Relaxed structures from a DFT study of Fe on Si's site in Si3N4 (P31c)

They can include metastable forms and reference structures, such as a clean host or a free molecule. Learned potentials proposed many of the starting structures, and made any amorphous part.

A periodic cell (FeN48Si35, charge +2, net moment 2 μB), relaxed in DD-RSH-CAM:
84
Lattice="3.8763 -6.7139 5.6197 -7.7525 0 5.6197 -3.8763 -6.7139 -5.6197" pbc="T T T"
N -3.881 -6.724 -3.92
N -2.674 -8.873 -2.606
N -6.336 -6.683 -2.569
N -2.596 -4.618 -2.591
N -1.704 -11.268 -1.44
N -5.016 -9.343 -1.262
N -1.016 -6.36 -1.276
N -1.161 -2.609 -1.268
N -8.813 -6.372 -1.243
N -5.599 -4.407 -1.225
Si -3.523 -8.463 -1.144
Si -5.529 -6.13 -1.134
Si -2.549 -5.569 -1.145
N -3.867 -6.724 -1.035
Fe -1.136 -10.083 0.012
Si -6.186 -9.601 -0.007
Si -8.001 -7.259 0.01
Si -0.191 -7.099 0.019
Si -5.235 -3.259 0.007
Si -2.305 -2.863 0.013
N -2.555 -8.836 0.21
N -6.351 -6.748 0.231
N -2.667 -4.553 0.223
N -5.576 -9.037 1.536
N -8.797 -6.999 1.54
N -1.009 -7.015 1.534
N -5.038 -4.082 1.534
N -1.677 -2.315 1.547
Si -2.487 -7.905 1.626
Si -10.313 -7.835 1.646
Si -5.572 -7.323 1.644
N -3.869 -6.722 1.603
Si -3.557 -4.941 1.639
Si 0.275 -11.736 1.71
N -1.177 -10.865 1.689
Si -1.64 -0.581 1.667
N -3.907 -11.197 2.539
N -7.751 -4.458 2.495
N -0.004 -4.507 2.53
Si 1.546 -3.826 2.698
Si -4.111 -12.876 2.84
Si -5.247 -10.17 2.804
Si -0.223 -6.197 2.844
Si -7.982 -6.132 2.797
Si -6.184 -3.808 2.798
Si -9.093 -3.432 2.828
Si -1.34 -3.435 2.824
Si -2.346 -10.559 2.866
N -6.548 -11.309 3.023
N -2.68 -8.856 3.025
N 1.378 -6.817 3.008
N -6.337 -6.676 3.027
N -2.614 -4.605 3.017
N -6.561 -2.134 3.016
N -5.03 -9.339 4.334
N -3.877 -6.703 4.346
N -5.554 -4.374 4.315
Si -6.484 -12.305 4.436
Si -3.552 -8.407 4.438
N -1.032 -6.42 4.359
Si 2.225 -6.308 4.402
Si -5.501 -6.092 4.43
Si -2.546 -5.584 4.439
Si -7.423 -1.724 4.453
N -7.63 -8.774 5.246
N -0.006 -8.95 5.338
N -3.87 -2.219 5.308
Si -6.114 -9.59 5.623
Si -0.238 -7.273 5.648
Si -5.207 -3.256 5.589
N -6.78 -11.207 5.784
N -2.625 -8.793 5.827
N 1.42 -6.759 5.835
N -6.296 -6.639 5.849
N -2.687 -4.575 5.816
N -6.486 -2.104 5.835
N -5.556 -9.039 7.14
N -5.037 -4.092 7.107
Si -5.502 -7.296 7.238
N -1.034 -7.01 7.175
N -3.882 -6.71 7.237
Si -3.572 -5.011 7.233
Si -2.56 -7.826 7.265
N -3.883 -6.744 10.07

A periodic cell (FeN48Si35, charge +2, net moment 2 μB), relaxed in DD-RSH-CAM with forces of up to 0.15 eV/Å left:
84
Lattice="3.8763 -6.7139 5.6197 -7.7525 0 5.6197 -3.8763 -6.7139 -5.6197" pbc="T T T"
N -3.868 -6.728 -3.942
N -2.68 -8.865 -2.597
N -6.328 -6.676 -2.58
N -2.586 -4.616 -2.581
N -1.688 -11.264 -1.459
N -5.04 -9.328 -1.279
N -8.788 -6.402 -1.27
N -1.025 -6.392 -1.274
N -1.16 -2.605 -1.269
Si -3.581 -8.405 -1.164
N -5.614 -4.395 -1.216
N -3.889 -6.685 -1.075
Si -5.533 -6.116 -1.141
Si -2.556 -5.571 -1.147
Fe -1.357 -10.062 0.006
Si -6.188 -9.599 -0.01
Si -7.991 -7.263 0.004
Si -0.191 -7.127 0.018
Si -5.236 -3.252 0.01
Si -2.303 -2.866 0.01
N -2.704 -8.76 0.229
N -6.343 -6.75 0.231
N -2.666 -4.558 0.229
N -5.583 -9.04 1.537
N -8.785 -7.013 1.539
N -1.016 -7.024 1.531
N -5.04 -4.067 1.538
N -1.677 -2.308 1.539
Si -2.524 -7.875 1.644
Si -10.306 -7.837 1.641
Si -3.563 -4.921 1.65
Si 0.318 -11.743 1.689
N -1.141 -10.879 1.678
Si -5.584 -7.327 1.654
N -3.89 -6.693 1.681
Si -1.627 -0.57 1.659
N -3.886 -11.195 2.522
N -7.746 -4.463 2.508
N -0.005 -4.505 2.535
Si 1.54 -3.813 2.681
Si -4.098 -12.878 2.822
Si -5.23 -10.172 2.802
Si -0.223 -6.2 2.838
Si -7.992 -6.137 2.801
Si -6.185 -3.805 2.804
Si -9.089 -3.435 2.83
Si -1.347 -3.426 2.817
Si -2.314 -10.565 2.859
N -6.537 -11.308 3.033
N -2.672 -8.861 3.024
N 1.385 -6.807 3.005
N -6.35 -6.685 3.036
N -2.613 -4.596 3.022
N -6.562 -2.132 3.015
N -5.028 -9.341 4.331
N -3.878 -6.706 4.334
N -5.549 -4.378 4.317
Si -3.551 -8.419 4.435
N -1.034 -6.42 4.352
Si 2.243 -6.317 4.399
Si -5.508 -6.095 4.429
Si -2.544 -5.579 4.44
Si -6.441 -12.315 4.45
Si -7.422 -1.721 4.454
N -0.002 -8.949 5.333
N -7.64 -8.845 5.333
N -3.869 -2.223 5.308
Si -6.081 -9.649 5.639
Si -0.235 -7.273 5.639
Si -5.204 -3.257 5.587
N -6.609 -11.282 5.826
N -2.623 -8.787 5.825
N 1.423 -6.75 5.827
N -6.303 -6.648 5.846
N -2.681 -4.575 5.82
N -6.486 -2.113 5.833
N -5.55 -9.036 7.144
N -5.03 -4.09 7.107
Si -5.5 -7.296 7.233
N -1.031 -7.01 7.163
N -3.88 -6.708 7.228
Si -3.564 -5.011 7.242
Si -2.557 -7.823 7.264
N -3.865 -6.738 10.064

A periodic cell (FeN48Si35, charge +1, net moment 3 μB), relaxed in DD-RSH-CAM:
84
Lattice="3.8763 -6.7139 5.6197 -7.7525 0 5.6197 -3.8763 -6.7139 -5.6197" pbc="T T T"
N -3.864 -6.757 -3.987
N -2.679 -8.886 -2.601
N -6.319 -6.656 -2.604
N -2.605 -4.598 -2.599
N -1.692 -11.251 -1.433
N -5.044 -9.334 -1.294
N -8.785 -6.401 -1.27
N -1.027 -6.388 -1.28
N -1.16 -2.625 -1.267
Si -3.581 -8.407 -1.182
N -3.887 -6.695 -1.199
Si -5.512 -6.134 -1.153
Si -2.574 -5.586 -1.158
N -5.603 -4.396 -1.208
Fe -1.366 -10.056 -0.062
Si -6.178 -9.597 -0.009
Si -7.98 -7.269 0.005
Si -0.201 -7.118 0.028
Si -5.224 -3.258 0.035
Si -2.309 -2.887 0.011
N -2.703 -8.751 0.216
N -6.334 -6.753 0.218
N -2.69 -4.572 0.214
N -5.569 -9.027 1.532
N -8.789 -7.015 1.537
N -1.029 -7.036 1.534
N -5.034 -4.08 1.547
N -1.688 -2.324 1.538
Si -10.298 -7.879 1.637
Si -2.59 -7.829 1.623
Si -5.509 -7.292 1.643
Si -1.631 -0.598 1.642
Si 0.397 -11.819 1.658
N -1.147 -10.912 1.691
N -3.892 -6.694 1.664
Si -3.572 -5.004 1.652
N -3.884 -11.198 2.511
N -7.748 -4.476 2.504
N -0.021 -4.509 2.471
Si -4.103 -12.887 2.818
Si -5.234 -10.157 2.79
Si -7.969 -6.157 2.804
Si -0.23 -6.184 2.828
Si 1.548 -3.866 2.752
Si -6.179 -3.818 2.807
Si -1.348 -3.458 2.807
Si -9.076 -3.433 2.828
Si -2.368 -10.546 2.927
N -6.507 -11.312 3.02
N -2.662 -8.851 3.024
N 1.38 -6.793 3.013
N -6.335 -6.694 3.035
N -2.622 -4.614 3.023
N -6.57 -2.142 3.013
N -5.01 -9.345 4.329
N -5.55 -4.388 4.32
Si -6.455 -12.323 4.427
N -1.031 -6.414 4.355
Si 2.238 -6.216 4.397
Si -5.492 -6.11 4.441
Si -3.541 -8.393 4.451
N -3.873 -6.707 4.457
Si -2.555 -5.584 4.454
Si -7.431 -1.719 4.454
N 0 -8.949 5.332
N -7.63 -8.839 5.344
N -3.87 -2.23 5.314
Si -6.069 -9.639 5.633
Si -0.22 -7.265 5.632
Si -5.207 -3.273 5.597
N -6.588 -11.284 5.82
N -2.619 -8.803 5.837
N 1.435 -6.746 5.833
N -2.677 -4.567 5.832
N -6.483 -2.121 5.821
N -6.311 -6.648 5.854
N -5.549 -9.033 7.145
N -5.04 -4.095 7.113
Si -5.504 -7.28 7.249
N -1.028 -7.016 7.161
Si -2.563 -7.824 7.267
N -3.88 -6.706 7.269
Si -3.574 -5.004 7.251
N -3.872 -6.744 10.069

A periodic cell (FeN48Si35, charge -1, net moment 5 μB), relaxed in DD-RSH-CAM with forces of up to 0.11 eV/Å left:
84
Lattice="3.8763 -6.7139 5.6197 -7.7525 0 5.6197 -3.8763 -6.7139 -5.6197" pbc="T T T"
N -3.861 -6.734 -3.982
N -2.7 -8.88 -2.605
N -6.338 -6.685 -2.59
N -2.581 -4.617 -2.592
N -1.694 -11.252 -1.439
N -5.048 -9.329 -1.289
N -8.791 -6.404 -1.265
N -1.024 -6.389 -1.261
N -1.155 -2.628 -1.27
Si -3.58 -8.393 -1.172
N -3.892 -6.682 -1.195
Si -5.518 -6.12 -1.162
Si -2.557 -5.587 -1.162
N -5.617 -4.391 -1.209
Fe -1.338 -10.041 -0.026
Si -6.176 -9.593 0.002
Si -7.979 -7.263 0.009
Si -0.195 -7.247 0.007
Si -5.231 -3.261 0.025
Si -2.307 -2.88 0.009
N -2.723 -8.733 0.223
N -6.332 -6.752 0.219
N -2.689 -4.563 0.216
N -5.576 -9.027 1.545
N -8.776 -7.022 1.547
N -1.045 -7.01 1.525
N -5.03 -4.072 1.55
N -1.687 -2.309 1.537
Si -10.307 -7.852 1.646
Si -2.583 -7.819 1.627
Si -3.568 -5 1.649
Si -1.626 -0.568 1.641
Si 0.31 -11.738 1.676
N -1.147 -10.897 1.69
Si -5.51 -7.289 1.65
N -3.897 -6.684 1.672
N -3.874 -11.186 2.523
N -7.737 -4.477 2.51
N -0.022 -4.498 2.469
Si -4.102 -12.864 2.824
Si -5.216 -10.152 2.823
Si -7.977 -6.157 2.83
Si -0.231 -6.183 2.804
Si 1.552 -3.862 2.773
Si -6.177 -3.822 2.813
Si -9.083 -3.442 2.809
Si -1.344 -3.447 2.806
Si -2.301 -10.539 2.855
N -6.493 -11.32 3.019
N -2.673 -8.84 3.024
N 1.374 -6.801 3.007
N -6.328 -6.672 3.031
N -2.625 -4.6 3.028
N -6.555 -2.14 3.021
N -1.029 -6.407 4.349
N -5.547 -4.386 4.332
N -5.004 -9.348 4.353
Si -3.553 -8.409 4.448
Si 2.229 -6.199 4.39
Si -6.459 -12.303 4.454
N -3.872 -6.707 4.463
Si -5.5 -6.12 4.456
Si -2.557 -5.585 4.454
Si -7.434 -1.711 4.453
N -0.004 -8.95 5.33
N -7.642 -8.854 5.26
N -3.868 -2.227 5.311
Si -6.175 -9.589 5.618
Si -0.222 -7.265 5.628
Si -5.208 -3.264 5.606
N -6.588 -11.28 5.835
N -2.614 -8.795 5.839
N 1.43 -6.765 5.819
N -2.679 -4.565 5.834
N -6.484 -2.11 5.825
N -6.313 -6.664 5.859
N -5.518 -9.039 7.142
N -5.038 -4.084 7.119
Si -5.508 -7.304 7.246
N -1.028 -7.008 7.162
Si -2.562 -7.821 7.268
N -3.88 -6.704 7.273
Si -3.574 -5.001 7.264
N -3.877 -6.74 10.067

A periodic cell (FeN48Si35, charge -2, net moment 4 μB), relaxed in DD-RSH-CAM with forces of up to 0.11 eV/Å left:
84
Lattice="3.8763 -6.7139 5.6197 -7.7525 0 5.6197 -3.8763 -6.7139 -5.6197" pbc="T T T"
N -3.854 -6.74 -3.989
N -2.709 -8.883 -2.612
N -6.347 -6.698 -2.585
N -2.573 -4.617 -2.595
N -5.05 -9.329 -1.29
N -8.793 -6.407 -1.264
N -1.024 -6.377 -1.257
N -1.151 -2.635 -1.27
Si -3.572 -8.391 -1.162
N -3.9 -6.667 -1.212
Si -5.521 -6.113 -1.166
Si -2.56 -5.583 -1.165
N -5.645 -4.388 -1.188
Fe -1.343 -10.056 -0.043
Si -6.172 -9.591 0.003
Si -7.976 -7.262 0.009
Si -0.194 -7.255 0.006
Si -5.237 -3.258 0.028
Si -2.307 -2.878 0.009
N -2.763 -8.677 0.234
N -6.33 -6.751 0.221
N -2.692 -4.56 0.218
N -8.77 -7.03 1.549
N -1.046 -7 1.528
N -1.686 -2.307 1.537
N -5.587 -9.024 1.552
Si -10.307 -7.857 1.646
Si -2.584 -7.815 1.623
N -5.027 -4.062 1.554
Si -1.622 -0.559 1.639
Si 0.297 -11.731 1.674
N -1.158 -10.954 1.742
Si -5.507 -7.284 1.655
N -3.904 -6.668 1.694
Si -3.567 -4.995 1.655
N -3.879 -11.185 2.527
N -7.733 -4.478 2.506
N -0.024 -4.501 2.462
Si -4.104 -12.861 2.827
Si -5.216 -10.152 2.827
Si -7.981 -6.158 2.835
Si -0.225 -6.187 2.801
Si 1.555 -3.867 2.778
Si -6.176 -3.822 2.812
Si -9.083 -3.446 2.803
Si -1.336 -3.444 2.807
Si -2.298 -10.537 2.852
N -6.49 -11.325 3.02
N -2.672 -8.834 3.029
N 1.359 -6.85 3.01
N -6.328 -6.664 3.034
N -2.624 -4.593 3.033
N -6.552 -2.141 3.019
N 2.207 -4.592 4.113
N -5.543 -4.384 4.327
N -4.995 -9.354 4.354
Si -3.553 -8.411 4.447
N -1.029 -6.404 4.351
Si 2.232 -6.212 4.373
Si -6.466 -12.302 4.462
N -3.871 -6.705 4.47
Si -5.5 -6.119 4.463
Si -2.556 -5.582 4.457
Si -7.429 -1.717 4.454
N -7.602 -8.819 5.218
N -0.007 -8.951 5.331
N -3.863 -2.224 5.304
Si -6.189 -9.588 5.612
Si -0.22 -7.264 5.627
Si -5.202 -3.262 5.601
N -6.562 -11.289 5.844
N -2.615 -8.788 5.843
N 1.432 -6.777 5.813
N -2.679 -4.564 5.838
N -6.477 -2.114 5.822
N -6.312 -6.636 5.871
N -5.507 -9.043 7.137
N -5.036 -4.073 7.108
Si -5.515 -7.31 7.243
N -1.028 -7.006 7.162
Si -2.565 -7.815 7.27
N -3.885 -6.701 7.279
Si -3.582 -4.996 7.272
N -3.872 -6.755 10.068

A periodic cell (FeN48Si35, charge -3, net moment 3 μB), relaxed in DD-RSH-CAM:
84
Lattice="3.8763 -6.7139 5.6197 -7.7525 0 5.6197 -3.8763 -6.7139 -5.6197" pbc="T T T"
Si -5.456 -7.003 -3.98
N -3.727 -6.834 -4.004
N -2.648 -8.887 -2.578
N -2.599 -4.583 -2.608
N -6.4 -6.774 -2.518
N -1.636 -11.254 -1.414
N -5.022 -9.312 -1.279
N -8.799 -6.397 -1.251
N -1.033 -6.366 -1.261
N -5.606 -4.343 -1.267
N -1.151 -2.616 -1.266
Si -3.549 -8.367 -1.166
N -3.901 -6.643 -1.228
Si -5.528 -6.076 -1.191
Si -2.568 -5.548 -1.163
Si -6.144 -9.578 0.006
Si -7.948 -7.253 -0.001
Si -0.237 -7.274 0.019
Si -5.25 -3.247 -0.008
Si -2.3 -2.809 0.046
N -2.745 -8.641 0.233
N -6.316 -6.707 0.222
N -2.682 -4.52 0.217
Fe -1.424 -10.132 0.285
N -1.059 -6.963 1.541
N -5.04 -4.051 1.533
N -1.675 -2.221 1.544
N -5.577 -8.999 1.556
Si -5.496 -7.257 1.65
N -8.722 -7.059 1.551
Si -3.561 -4.963 1.647
Si 0.356 -11.852 1.657
N -1.308 -11.658 1.713
Si -10.233 -7.933 1.651
Si -2.586 -7.811 1.652
N -3.898 -6.635 1.691
N -3.865 -11.172 2.521
N -7.742 -4.471 2.519
N -0.005 -4.462 2.495
Si -2.219 -10.508 2.691
Si -4.101 -12.851 2.84
Si -5.19 -10.136 2.833
Si -7.974 -6.159 2.837
Si -0.23 -6.147 2.803
Si 1.592 -3.86 2.843
Si -6.178 -3.811 2.804
Si -9.09 -3.422 2.81
Si -1.332 -3.376 2.786
N -6.475 -11.318 3.023
N 1.37 -6.787 2.999
N -6.324 -6.655 3.038
N -2.618 -4.556 3.027
N -6.555 -2.131 3.021
N -2.759 -8.794 3.054
N -1.035 -6.382 4.348
N -5.535 -4.378 4.318
N -5.039 -9.336 4.374
Si 2.235 -6.176 4.382
Si -2.559 -5.559 4.445
Si -6.465 -12.292 4.466
Si -3.592 -8.392 4.469
N -3.884 -6.674 4.493
Si -5.509 -6.109 4.468
Si -7.424 -1.71 4.466
N -7.687 -8.868 5.316
N -0.022 -8.937 5.329
N -3.841 -2.222 5.311
Si -6.231 -9.584 5.632
Si -0.23 -7.256 5.623
Si -5.173 -3.277 5.602
N -2.633 -8.782 5.848
N 1.416 -6.804 5.763
N -2.672 -4.548 5.836
N -6.445 -2.143 5.808
N -6.546 -11.292 5.857
N -6.335 -6.656 5.855
N -5.513 -9.025 7.142
N -5.022 -4.075 7.129
Si -5.523 -7.291 7.24
N -1.037 -6.989 7.162
Si -2.565 -7.807 7.27
N -3.886 -6.69 7.282
Si -3.561 -4.988 7.275
N -3.869 -6.745 10.068

A periodic cell (FeN48Si35, charge -4, net moment 2 μB), relaxed in DD-RSH-CAM with forces of up to 0.14 eV/Å left:
84
Lattice="3.8763 -6.7139 5.6197 -7.7525 0 5.6197 -3.8763 -6.7139 -5.6197" pbc="T T T"
Si -5.444 -6.917 -3.969
N -3.712 -6.765 -4.029
N -2.667 -8.869 -2.597
N -2.59 -4.586 -2.593
N -6.417 -6.823 -2.491
N -1.658 -11.216 -1.387
N -5.022 -9.324 -1.279
N -8.806 -6.443 -1.266
N -1.028 -6.368 -1.262
N -5.627 -4.35 -1.258
N -1.151 -2.612 -1.265
Si -3.546 -8.377 -1.162
N -3.904 -6.652 -1.222
Si -5.532 -6.083 -1.194
Si -2.568 -5.556 -1.172
Si -6.141 -9.584 0.006
Si -7.944 -7.263 -0.002
Si -0.231 -7.287 0.008
Si -5.253 -3.252 -0.012
Si -2.294 -2.807 0.053
N -2.736 -8.669 0.224
N -6.313 -6.715 0.227
N -2.681 -4.526 0.215
Fe -1.31 -10.145 0.422
N -1.05 -6.971 1.535
N -5.038 -4.054 1.535
N -1.666 -2.222 1.542
Si 0.299 -11.701 1.638
N -5.58 -9.007 1.56
Si -10.252 -7.887 1.643
Si -2.571 -7.839 1.635
N -8.708 -7.067 1.55
Si -3.556 -4.973 1.642
Si -5.49 -7.262 1.652
N -3.888 -6.647 1.687
N -1.391 -11.768 1.786
N -3.89 -11.19 2.543
N -7.743 -4.465 2.524
N -0.003 -4.46 2.493
Si -2.247 -10.525 2.672
Si -4.098 -12.875 2.846
Si -5.201 -10.14 2.847
Si -7.976 -6.156 2.833
Si -0.226 -6.146 2.795
Si -6.18 -3.807 2.804
Si -9.102 -3.421 2.814
Si -1.331 -3.371 2.777
Si 1.591 -3.841 2.854
N -6.483 -11.324 3.017
N -2.765 -8.799 3.05
N 1.377 -6.771 2.996
N -6.319 -6.645 3.035
N -2.617 -4.56 3.024
N -6.558 -2.127 3.019
N -1.034 -6.385 4.343
N -5.538 -4.372 4.321
N -5.039 -9.333 4.378
Si 2.229 -6.142 4.386
Si -2.558 -5.563 4.44
Si -6.452 -12.307 4.455
Si -3.595 -8.398 4.462
N -3.884 -6.675 4.491
Si -5.508 -6.106 4.469
Si -7.433 -1.698 4.464
N -7.663 -8.856 5.254
N -0.022 -8.943 5.33
N -3.839 -2.232 5.315
Si -6.245 -9.603 5.641
Si -0.222 -7.26 5.619
Si -5.182 -3.268 5.608
N -6.474 -11.317 5.825
N -2.632 -8.781 5.844
N 1.419 -6.811 5.753
N -2.67 -4.555 5.833
N -6.447 -2.124 5.804
N -6.333 -6.643 5.858
N -5.504 -9.019 7.141
N -5.025 -4.069 7.131
Si -5.523 -7.289 7.238
N -1.036 -6.995 7.155
Si -2.566 -7.808 7.264
N -3.885 -6.69 7.272
Si -3.566 -4.987 7.27
N -3.878 -6.735 10.048

A periodic cell (FeN48Si35), relaxed in DD-RSH-CAM with forces of up to 0.14 eV/Å left:
84
Lattice="3.8763 -6.7139 5.6197 -7.7525 0 5.6197 -3.8763 -6.7139 -5.6197" pbc="T T T"
N -3.877 -6.722 -3.98
N -2.683 -8.863 -2.612
N -6.331 -6.68 -2.599
N -2.604 -4.619 -2.607
N -1.691 -11.164 -1.337
N -5.025 -9.34 -1.27
N -8.788 -6.397 -1.265
N -1.028 -6.397 -1.275
N -5.576 -4.405 -1.26
N -1.161 -2.628 -1.272
Si -3.536 -8.431 -1.161
N -3.874 -6.722 -1.175
Si -5.504 -6.142 -1.169
Si -2.565 -5.596 -1.17
Fe -1.217 -10.051 -0.01
Si -6.177 -9.601 0.001
Si -7.978 -7.267 0.005
Si -0.241 -7.225 0.019
Si -5.225 -3.277 0.009
Si -2.308 -2.888 0.009
N -2.577 -8.806 0.203
N -6.328 -6.756 0.211
N -2.687 -4.574 0.206
N -5.565 -9.031 1.537
N -8.785 -7.013 1.534
N -1.035 -7.006 1.545
N -5.036 -4.1 1.537
N -1.687 -2.32 1.539
N -1.157 -10.819 1.599
Si -10.313 -7.843 1.635
Si -2.555 -7.848 1.628
Si -5.502 -7.295 1.639
N -3.875 -6.718 1.643
Si -3.561 -5.019 1.64
Si -1.633 -0.586 1.64
Si 0.305 -11.74 1.658
N -3.883 -11.192 2.52
N -7.749 -4.479 2.51
N -0.008 -4.486 2.501
Si -4.102 -12.874 2.819
Si -2.324 -10.535 2.835
Si -5.227 -10.158 2.81
Si -7.975 -6.16 2.813
Si -0.228 -6.164 2.822
Si -6.179 -3.831 2.81
Si 1.559 -3.834 2.794
Si -9.092 -3.444 2.817
Si -1.343 -3.444 2.818
N -6.5 -11.325 3.012
N -2.684 -8.851 3.024
N -6.329 -6.682 3.02
N 1.409 -6.713 3.019
N -2.619 -4.611 3.02
N -6.561 -2.148 3.016
N -5.027 -9.343 4.347
N -5.561 -4.399 4.339
Si -6.457 -12.312 4.435
Si -3.557 -8.411 4.45
N -1.03 -6.412 4.353
Si 2.246 -6.165 4.436
Si -5.508 -6.133 4.448
Si -2.561 -5.593 4.448
Si -7.437 -1.714 4.449
N -3.88 -6.714 4.455
N -0.003 -8.955 5.331
N -7.709 -8.9 5.326
N -3.873 -2.235 5.322
Si -6.156 -9.597 5.624
Si -0.225 -7.271 5.629
Si -5.217 -3.274 5.616
N -6.655 -11.261 5.8
N -2.617 -8.816 5.832
N 1.426 -6.762 5.828
N -6.33 -6.737 5.834
N -2.686 -4.572 5.825
N -6.489 -2.108 5.823
N -5.043 -4.1 7.139
N -5.551 -9.036 7.151
N -1.031 -7.019 7.161
Si -2.563 -7.835 7.261
Si -5.51 -7.295 7.257
N -3.881 -6.714 7.263
Si -3.571 -5.012 7.252
N -3.876 -6.734 10.065

A periodic cell (FeN48Si35, net moment 4 μB), relaxed in DD-RSH-CAM with forces of up to 0.14 eV/Å left:
84
Lattice="3.8763 -6.7139 5.6197 -7.7525 0 5.6197 -3.8763 -6.7139 -5.6197" pbc="T T T"
N -3.864 -6.736 -3.983
N -2.687 -8.884 -2.612
N -6.332 -6.684 -2.594
N -2.583 -4.623 -2.594
N -1.696 -11.257 -1.446
N -5.04 -9.342 -1.288
N -8.788 -6.403 -1.27
N -1.022 -6.393 -1.275
N -1.156 -2.63 -1.268
Si -3.577 -8.404 -1.185
N -3.89 -6.694 -1.195
Si -5.518 -6.131 -1.162
Si -2.569 -5.589 -1.163
N -5.609 -4.401 -1.218
Fe -1.379 -10.088 -0.031
Si -6.175 -9.598 -0.003
Si -7.978 -7.267 0.003
Si -0.205 -7.138 0.032
Si -5.231 -3.267 0.02
Si -2.308 -2.884 0.01
N -2.692 -8.732 0.206
N -6.331 -6.755 0.22
N -2.684 -4.572 0.215
N -5.568 -9.03 1.538
N -8.775 -7.024 1.54
N -1.028 -7.035 1.538
N -5.034 -4.082 1.544
N -1.686 -2.317 1.537
Si -10.306 -7.854 1.638
Si -2.586 -7.835 1.629
Si -5.508 -7.294 1.646
Si -3.568 -5.005 1.647
Si -1.626 -0.579 1.64
Si 0.313 -11.749 1.677
N -1.133 -10.871 1.683
N -3.89 -6.694 1.663
N -3.873 -11.191 2.525
N -7.739 -4.474 2.508
N -0.022 -4.508 2.467
Si -4.097 -12.874 2.819
Si -5.217 -10.163 2.803
Si -7.974 -6.154 2.807
Si -0.225 -6.187 2.826
Si 1.549 -3.865 2.755
Si -6.174 -3.819 2.809
Si -1.347 -3.454 2.804
Si -9.084 -3.447 2.827
Si -2.304 -10.542 2.859
N -6.503 -11.315 3.021
N -2.684 -8.847 3.022
N 1.378 -6.805 3.013
N -6.334 -6.689 3.035
N -2.623 -4.611 3.025
N -6.564 -2.142 3.013
N -5.024 -9.34 4.341
N -5.548 -4.387 4.326
Si -6.457 -12.317 4.442
Si -3.548 -8.402 4.445
N -1.03 -6.412 4.354
Si 2.233 -6.213 4.398
Si -5.494 -6.113 4.446
N -3.874 -6.708 4.461
Si -2.556 -5.586 4.454
Si -7.431 -1.715 4.452
N -0.005 -8.956 5.333
N -7.639 -8.847 5.315
N -3.865 -2.23 5.313
Si -6.089 -9.646 5.641
Si -0.221 -7.271 5.632
Si -5.206 -3.266 5.602
N -6.592 -11.285 5.827
N -2.622 -8.804 5.835
N 1.43 -6.767 5.822
N -2.676 -4.57 5.832
N -6.481 -2.111 5.821
N -6.312 -6.656 5.855
N -5.541 -9.039 7.147
N -5.036 -4.093 7.113
N -1.029 -7.014 7.161
Si -2.561 -7.824 7.265
Si -5.506 -7.291 7.251
N -3.882 -6.707 7.271
Si -3.571 -5.004 7.257
N -3.875 -6.743 10.065

A periodic cell (FeN48Si35, charge +1, net moment 1 μB), relaxed in DD-RSH-CAM with forces of up to 0.19 eV/Å left:
84
Lattice="3.8763 -6.7139 5.6197 -7.7525 0 5.6197 -3.8763 -6.7139 -5.6197" pbc="T T T"
N -3.877 -6.726 -3.983
N -2.664 -8.876 -2.62
N -6.339 -6.69 -2.587
N -2.596 -4.618 -2.61
N -1.718 -11.274 -1.449
N -5.011 -9.344 -1.27
N -1.018 -6.363 -1.279
N -1.163 -2.624 -1.27
Si -3.527 -8.431 -1.169
N -3.87 -6.723 -1.182
N -8.804 -6.377 -1.244
Si -5.506 -6.144 -1.159
Si -2.57 -5.587 -1.171
N -5.599 -4.412 -1.226
Fe -1.175 -10.066 0.01
Si -6.168 -9.592 0
Si -7.972 -7.256 0.012
Si -0.206 -7.098 0.028
Si -5.23 -3.282 0.021
Si -2.309 -2.896 0.015
N -2.578 -8.802 0.205
N -6.324 -6.755 0.222
N -2.68 -4.58 0.212
N -5.566 -9.03 1.54
N -8.784 -7.002 1.537
N -1.026 -7.019 1.536
N -5.028 -4.099 1.543
N -1.677 -2.325 1.542
Si -2.558 -7.859 1.632
Si -10.307 -7.833 1.634
Si -5.501 -7.295 1.646
N -3.871 -6.723 1.647
Si -3.561 -5.023 1.642
Si 0.268 -11.737 1.694
N -1.183 -10.866 1.688
Si -1.634 -0.587 1.652
N -3.902 -11.195 2.542
N -7.743 -4.466 2.499
N -0.005 -4.513 2.537
Si 1.546 -3.827 2.691
Si -4.106 -12.874 2.835
Si -5.238 -10.16 2.805
Si -0.235 -6.208 2.84
Si -7.966 -6.145 2.804
Si -6.171 -3.822 2.801
Si -9.09 -3.443 2.82
Si -1.355 -3.446 2.826
Si -2.339 -10.546 2.871
N -6.54 -11.306 3.022
N -2.683 -8.852 3.032
N 1.369 -6.828 3.012
N -6.327 -6.681 3.032
N -2.615 -4.618 3.022
N -6.558 -2.144 3.017
N -5.03 -9.34 4.341
N -5.545 -4.382 4.323
Si -6.475 -12.308 4.432
N -1.033 -6.426 4.363
Si 2.228 -6.313 4.396
Si -5.491 -6.106 4.442
Si -7.426 -1.733 4.45
Si -3.549 -8.401 4.451
N -3.876 -6.707 4.46
Si -2.555 -5.592 4.452
N -7.637 -8.773 5.247
N -0.004 -8.964 5.343
N -3.86 -2.221 5.312
Si -6.12 -9.591 5.622
Si -0.242 -7.287 5.646
Si -5.199 -3.256 5.586
N -6.772 -11.212 5.776
N -2.621 -8.813 5.836
N 1.416 -6.769 5.826
N -2.672 -4.567 5.825
N -6.482 -2.109 5.827
N -6.309 -6.634 5.861
N -5.555 -9.039 7.138
N -5.028 -4.095 7.106
Si -5.506 -7.295 7.24
N -1.035 -7.014 7.176
Si -3.563 -5.017 7.235
Si -2.562 -7.835 7.265
N -3.882 -6.714 7.269
N -3.877 -6.748 10.059
